First-principles data

Task: estimate the GGA-PBE result for a neutral copper interstitial in Al3 As1 P2 [#156] (24-atom supercell) (remark: doubtful).
Answer: net magnetic moment of the simulation cell (spin only) 0.202 Bohr magnetons and maximum local spin moment 0.015 Bohr magnetons

Task: estimate the GGA-PBEsol result for a (111)-oriented surface of beta-lead fluoride (film 10.2 angstroms in thickness).
Answer: theoretical direct band gap 4.223 eV
Measurements on bulk PbF2 (cubic, Fm-3m) find a band gap of 5.0 eV.

Q: What does GGA-PBE give for KTaO3 [R3m]?
A: The mean atomic volume is 13.1 A^3/atom.
As measured, KTaO3 (Pm-3m) has a volume of 12.69 Å³/atom (298 K, diffraction).

Q: What does rev-vdW-DF2 give for a (110)-oriented surface of Al4 Ni3 [#12] (film 3.6 angstroms in thickness)?
A: The electron work function is 4.48 eV.

Task: estimate the vdW-DF-cx result for C substituting for N (next to 1 Nb and 5 Ti) in Ti3NbN4 [Cmmm] (6.25% C).
Answer: density of states within about 0.4 eV of the Fermi energy 0.419 states/eV per atom

Q: What does PET-OMat-S (machine-learned potential) give for a neutral germanium monovacancy in C2 Ge1 Pb3 [#156] (pure-element reservoirs, 24-atom supercell)?
A: The defect formation energy is -1.52 eV.

Task: estimate the r²SCAN result for a (110)-oriented surface of fcc titanium (film 8.6 angstroms in thickness).
Answer: electron work function 3.28 eV
In the lab, Ti (P63/mmc) shows a work function of 4.14 eV (mean of literature values, contact potential).

Task: estimate the GGA-PBEsol result for the (010) surface of FeSb2 [Pnnm] (6.4 Å film) (remark: doubtful).
Answer: average distance from each atom to its closest neighbor 2.466 angstrom, geometric slab thickness excluding atomic radii 5.191 angstrom and shortest interatomic distance 2.439 angstrom